DFT results

Within r2SCAN meta-GGA, high-temperature clinoenstatite (magnesium metasilicate) is found to have a density of 3.11 g/cm³, a ΔE vs. competing phases of 7 meV/atom and a cohesive energy of 6.03 eV/atom. In the lab, MgSiO3 (orthopyroxene, Pbca) shows a density of 3.204 g/cm³.
Within DD-r2SCANH, dolomite CaMg(CO3)2 in R-3 is found to have a DD-r2SCANH minimum direct gap minus fundamental gap of 0.53 eV.
Within r2SCAN meta-GGA, ordered Hf₂In₂.₅Al₀.₅ in P4/m, #83 is found to have a heat of formation of -0.27 eV/atom.
Within r2SCAN meta-GGA, Ba₃Sb₂P in P6̄2m, #189 (temperature: 600, carriers: electrons, doping: 19) is found to have a longitudinal elastic constant cl (input to AMSET) of 54 GPa.
Within HSE06+D3, α-sulfur in Fddd, #70 is found to have a volume per atom of 24.5 Å3/atom. Experiment gives S (Fddd) a volume of 25.52 Å³/atom (diffraction).
Sr₄TlO₅ in I4/m, #87 was studied in r2SCAN+rVV10, where its heat of formation equals -2.57 eV/atom.
Within r2SCAN meta-GGA, Sc₃SeS₂ in P3̄m1, #164 is found to have a fully quasi-harmonic mean linear thermal expansivity at room temperature computed with r2SCAN of 14.2 ×10⁻⁶ K⁻¹, a proportion of the positive part of the thermal expansion coefficient α at room temperature cancelled by phonons with Grüneisen parameter γ < 0, from the r2SCAN functional of 0.00 % and an absolute difference between the r2SCAN mean linear thermal expansion coefficient at room temperature and 21 × 10⁻⁶/K of 7.7 ×10⁻⁶ K⁻¹.
SrMgBi2 in I4/mmm was studied in r2SCAN, with independent particles, where its extinction coefficient κ of the film at a wavelength of 248 nm equals 2.64 and its n_film(248 nm) equals 1.49.
ZnNiZr₄ in I422, #97 was studied in r2SCAN meta-GGA, where its plasma energy ħω_p (r2SCAN) equals 3.35 eV, its electrical resistivity of a square nanowire 8 nm wide at room temperature (r2SCAN) equals 102.2 μΩ-cm, its r2SCAN electron-phonon resistivity at 77 K in the Ziman approximation equals 24.96 μΩ-cm, its Drude relaxation time at room temperature (r2SCAN) equals 3.5 fs, its r2SCAN phonon-limited TCR at room temperature equals 0.347 % per K and its maximum-to-minimum directional resistivity ratio from the r²SCAN functional equals 1.55.
Ni₃Mo in Pmmn, #59 was studied in r2SCAN meta-GGA, where its transport spin polarization (negative if minority spins dominate) equals 0.00 %, its minimum plasma frequency over all directions equals 2.40 eV, its largest plasma energy ħω_p along any direction equals 5.69 eV, its resistivity–mean free path product equals 10.4 10⁻¹⁶ Ω m², its best-axis ρλ product equals 4.8 10⁻¹⁶ Ω m² and its resistivity times electron mean free path along the axis where the product is largest equals 28.6 10⁻¹⁶ Ω m².
Fe₁₃Si₃ in Pm3̄m, #221 was studied in r2SCAN meta-GGA, where its highest magnetic moment on any atom equals 2.85 Bohr magnetons, its saturation magnetization equals 2.00 T, its unsigned degree of spin polarisation at EF equals 51 % and its energy advantage of parallel spin alignment over the best alternative arrangement equals 95 meV per magnetic atom.
Within AMSET without the carriers' screening of phonons (r2SCAN's bands fitted to HSE06's, with spin-orbit coupling), Bi₂PbSe₄ in R3̄m, #166 is found to have a polar optical phonon (POP) fraction of intrinsic electron scattering at 600 K of 98 %, a thermoelectric power factor (PF) anisotropy ratio, best/worst axis, with electron doping optimised for the best axis (AMSET, T = 600 K) of 8.6, an AMSET power factor at 600 K and optimal electron doping along the most favourable axis of 4.4 μW/(cm K²), an electrical conductivity at an electron concentration of 10¹⁹ cm⁻³ and 600 K (AMSET) of 179 S/cm and an electron mobility at n = 10¹⁹ cm⁻³ and 600 K (AMSET) of 110 cm²/(V s).
wurtzite CdTe in P63mc (temperature: 300) was studied in Boltzmann equation in the hybrid HSE06, where its orientationally averaged κph at room temperature from the BTE with HSE06 force constants equals 5.66 W m⁻¹ K⁻¹, its phonon thermal conductivity κph in the direction where it is lowest, from the Boltzmann equation with HSE06 at room temperature equals 5.40 W m⁻¹ K⁻¹, its ratio of κL along the most conductive direction to that along the least conductive at room temperature (Boltzmann transport, HSE06) equals 1.15, its average phonon linewidth-to-frequency ratio at room temperature from the Boltzmann transport equation with HSE06 equals 2.21 % and its relative coherence contribution to the lattice thermal conductivity at room temperature (BTE, HSE06) equals 0.80 %. As measured, CdTe (F-43m) has a thermal conductivity of 7.5 W/(m K) (300 K).
Within HSE06, with r2SCAN's spin-orbit correction, germanium disulfide in I4̄2d, #122 is found to have a calculated photodiode band gap of 3.70 eV.
A (021) slab of ZnIrHf in Cmcm, #63 was studied in r2SCAN meta-GGA, where its surface energy σ equals 1.91 J m-2.
Within r2SCAN+rVV10, CdI2-type hafnium diselenide is found to have a lattice thermal conductivity along the most conductive direction at room temperature (dispersion-corrected r2SCAN) of 11.4 W m⁻¹ K⁻¹.
FeNb₈ in I4/mmm, #139 was studied in r2SCAN meta-GGA (remark: the magnetic order is undecided), where its highest magnetic moment on any atom equals 2.14 Bohr magnetons, its saturation magnetization equals 0.03 T, its unsigned degree of spin polarisation at EF equals 8 % and its energy advantage of parallel spin alignment over the best alternative arrangement equals 1 meV per magnetic atom.
Within r2SCAN+rVV10, SnGa₄Sb₂Se in I4̄, #82 is found to have a density of 5.43 g/cm³, a ΔE vs. competing phases of 58 meV/atom and a cohesive energy of 3.20 eV/atom.
NbTe₃ in P2₁/m, #11 was studied in r2SCAN+rVV10, where its density equals 7.22 g/cm³, its ΔE vs. competing phases equals 57 meV/atom, its cohesive energy equals 3.96 eV/atom and its N(EF) equals 0.35 per eV per atom.
Within r2SCAN meta-GGA, Ba3PtSb2 in Pnma is found to have a heat of formation of -1.19 eV/atom.
Zn₃Ni₂Si in Fd3̄m, #227 was studied in r2SCAN meta-GGA, where its density equals 7.64 g/cm³, its ΔE vs. competing phases equals -22 meV/atom, its cohesive energy equals 3.39 eV/atom and its N(EF) equals 0.28 per eV per atom.
GaBa₂GeP in P2₁/m, #11 was studied in strained cells' levels (r2SCAN, without spin-orbit coupling), where its electron deformation potential equals 1.6 eV.
Within r2SCAN+rVV10, Zn₂MgS₃ in Cmc2₁, #36 is found to have a net spin moment of 0.00 Bohr magnetons per atom.
Within r2SCAN+rVV10, a (0001) slab of Cu₄NaSb₂ in R3̄m, #166 is found to have a surface energy σ of 0.47 J m-2.
SnZnNi₆ in P6̄m2, #187 was studied in r2SCAN meta-GGA, where its width of the photon-energy range with indefinite permittivity equals 0.00 eV, its CIELAB chroma equals 5, its lightness L* equals 83, its a* (redness/greenness) equals 0.00, its b* color value (+ yellow, − blue) equals 5 and its lowest of the three principal plasma energies equals 1.85 eV.
Within r2SCAN+rVV10, Cu2GeTe2S in Cc is found to have a heat of formation of -0.15 eV/atom.
Within r2SCAN+rVV10, Zr₅MgN₆ in C2/m, #12 is found to have a bulk modulus K of 249 GPa.
tristrontium aluminate in I4/mmm, #139 was studied in HSE06, with a core hole and no reference, where its average O 1s binding energy (HSE06, core hole) equals 527.40 eV.
Fe4Si in I4/m was studied in r2SCAN meta-GGA, where its heat of formation equals -0.12 eV/atom.
TiMoP₃O₁₂ in Cc, #9 was studied in HSE06 hybrid DFT, where its calculated electronic band gap equals 1.79 eV.
W3O8 in Pbam was studied in r2SCAN+U, where its volume per atom equals 12.7 Å3/atom.
Within r2SCAN+rVV10, Bi₅Sn₂In₅ in C2/m, #12 is found to have a modulus of elasticity in shear of 6 GPa and an E of 18 GPa.